Simulation summary

Calculations on VFeO3 [R3c] with BEEF-vdW yield a volume per atom of 10.2 Å³/atom.

With DFT-HSE06, we obtain for AuInSb [R-3m] a volume per atom of 25.0 Å³/atom.

With MACE-MPA-0 (machine-learned potential), we obtain for LiCuGa2O4 [P-6m2] a volume per atom of 11.3 Å³/atom.

Calculations on Cu2ZrTe3 [C2/m] (at 4 GPa) with DFT-PBEsol yield a volume per atom of 22.4 Å³/atom.

With DFT-HSE06, we obtain for VMo [Pm-3m] (1 + 1 superlattice) a volume per atom of 14.1 Å³/atom.

With DFT (LDA), we obtain for CoMoF6 [R-3] (remark: not the ground state; doubtful: it relaxed to a cell whose proportions differ from the given one's by over 8%) a volume per atom of 11.2 Å³/atom.

With PET-OMat-S (machine-learned potential), we obtain for Cu2Pt [Cmcm] a volume per atom of 13.2 Å³/atom.

With DFT-PBEsol, we obtain for GaAlB2Sb4 [Amm2] a volume per atom of 23.0 Å³/atom.

Calculations on MoAl [Cmcm] with DFT-PBEsol yield a volume per atom of 14.9 Å³/atom.

Calculations on SbSeCl [Cmc21] with PET-OMat-S+D3(BJ) (machine-learned potential) yield a volume per atom of 27.9 Å³/atom.

Calculations on Sc2YAl2N5 [R3m] with DFT-PBEsol yield a volume per atom of 10.6 Å³/atom.

Calculations on Sr2YNbO6 [C2/m] with BEEF-vdW yield a volume per atom of 14.6 Å³/atom. As measured, Sr2YNbO6 (P21/c) has a volume of 14.05 Å³/atom (293 K, diffraction).

With r2SCAN+SOC, we obtain for Ti4MoWAl6 [C2/m] (-0.8% uniaxial strain along [010]) a volume per atom of 15.6 Å³/atom.

Calculations on body-centered cubic K (-1% biaxial strain in the (001) plane) with MACE-MPA-0 (machine-learned potential) yield a volume per atom of 74.5 Å³/atom. Experimentally, unstrained K (Im-3m) has a volume of 72.23 Å³/atom (78 K, diffraction).

With MACE-MPA-0 (machine-learned potential), we obtain for Ti4O2PSe [P-6m2] a volume per atom of 12.7 Å³/atom.

With PET-OMAD-S (machine-learned potential), we obtain for BaNiO3 [P63mc] (remark: doubtful) a volume per atom of 13.0 Å³/atom. Experiment gives it a volume of 13.20 Å³/atom (diffraction).

Calculations on GeSn10C [P3m1] with GFN1-xTB (tight binding) yield a volume per atom of 29.1 Å³/atom.

Calculations on Nb2PtS4Se2 [P3m1] with r2SCAN+D3(BJ) yield a volume per atom of 20.3 Å³/atom.

Calculations on epsilon-Ti2N [P42/mnm] (-3% biaxial strain in the (110) plane) with DFT (LDA) yield a volume per atom of 11.3 Å³/atom. In the lab, unstrained Ti2N (P42/mnm) shows a volume of 12.37 Å³/atom (diffraction).

With DFT-PBEsol, we obtain for ordered CuGa0.5In1.5 [P-4m2] a volume per atom of 19.4 Å³/atom.

With DFT-r2SCAN, we obtain for MgZrN2 [R-3m] a volume per atom of 11.4 Å³/atom.

With DFT-HSE06, we obtain for Ti3NbNi2 [Fmm2] a volume per atom of 14.7 Å³/atom.

With DFT-HSE06, we obtain for HgZn4Te4S [I-4] a volume per atom of 28.0 Å³/atom.

Calculations on ordered In0.5Al0.5P [Pmn21] with DFT-PBEsol yield a volume per atom of 22.7 Å³/atom.

With DFT-r2SCAN, we obtain for Ti4P5 [I4/m] a volume per atom of 16.7 Å³/atom.

Calculations on ordered Ge0.625Si0.375 [Cm] (-1% biaxial strain in the (010) plane) with Tersoff (force field) yield a volume per atom of 21.3 Å³/atom.

With DFT (LDA), we obtain for ordered Si0.5Ge0.5 [P-4m2] (+1% uniaxial strain along [100]) a volume per atom of 21.1 Å³/atom.

With DFT-r2SCAN, we obtain for YScCuNi [F-43m] a volume per atom of 18.1 Å³/atom.

Calculations on PtCoSi [P4/nmm] with MACE-MPA-0 (machine-learned potential) yield a volume per atom of 12.9 Å³/atom.

With r2SCAN+D3(BJ)-ATM, we obtain for Mg3ScAg4 [P4/mmm] a volume per atom of 18.3 Å³/atom.

With HSE03, we obtain for ω-Zr a volume per atom of 23.1 Å³/atom. In the lab, Zr (Im-3m) shows a volume of 23.72 Å³/atom (diffraction).

Calculations on PtPd2Cu [P4/mmm] with HSEsol yield a volume per atom of 13.8 Å³/atom.